* C$_6$H$_4$BBrO$_2$ (No. 15), -1.5% equibiaxial strain in (001): rVV10 (remark: doubtful) harmonic mean of the directional hole effective masses 2.933 m_0
* MnBeZn2S4 (I-42m): PET-OMat-S (machine-learned potential) ΔE$_f$ -0.81 eV/atom
* FeCoIn (No. 194): DFT-PBEsol mass per unit volume 9.222 g cm⁻³, average nearest-neighbor distance 2.516 angstrom, a-axis length 4.313 angstrom, lattice parameter c 5.133 angstrom, average of the 11 shortest interatomic distances from the In site 2.674 angstrom
* InGe$_2$Te$_3$ (No. 71), -1.5% equibiaxial strain in (001): DFT-r2SCAN d$_{max}$ from Ge to its first coordination shell 3.066 angstrom, perpendicular strain ε$_⊥$ along the (001) normal 1.536 %
* PbS (No. 38): rev-vdW-DF2 atomic volume 28.8 A^3/atom; vs experimental value: PbS (Fm-3m): volume 25.91 Å³/atom (150 K, diffraction)
* CePdAs$_2$ (No. 129): DFT-HSE06 density of states N(E) averaged over approximately E$_F$ ± 0.2 eV 0.601 states/eV per atom
* SrCaZnP2 (Cmc21), -1% biaxial strain in the (001) plane: DFT-PBEsol atomic volume 22.4 A^3/atom
* Pb3ZnTe4 (R-3m): DFT-PBEsol (remark: without LO-TO splitting) highest Γ-point phonon frequency 123 cm⁻¹
* RePd$_5$Ge (No. 123): PET-OMat-S (machine-learned potential) bulk modulus K 174 GPa
* MgGeO3 (P21/m), +3% uniaxial strain along [010]: rev-vdW-DF2 m$_e$* 0.36 m_0
* Hf$_3$Rh (No. 63): DFT-PBEsol lowest zone-center optical phonon frequency (negative if imaginary) 39.16 cm⁻¹
* Zr$_2$MoGe$_2$ (No. 127), lattice fixed to that of Zr$_2$MoSi$_2$: DFT-r2SCAN average nearest-neighbor distance 2.583 angstrom, average of the 9 shortest interatomic distances from the Ge site 2.698 angstrom